DFT results

With PBEsol, we obtain for c-BP (-0.5% uniaxial strain along [111]) (remark: without LO-TO splitting) a top zone-centre optical mode of 819 cm-1. Experiment gives unstrained BP (zinc blende, F-43m) a highest zone-centre phonon of 794 cm⁻¹ (300 K, Raman scattering).
With PBEsol, we obtain for smithsonite (ZnCO3) in R-3c (at 5 GPa) (remark: without LO-TO splitting) a top zone-centre optical mode of 1430 cm-1. In the lab, ZnCO3 (R-3c) at ambient pressure shows a highest zone-centre phonon of 1408 cm⁻¹ (powder, Raman).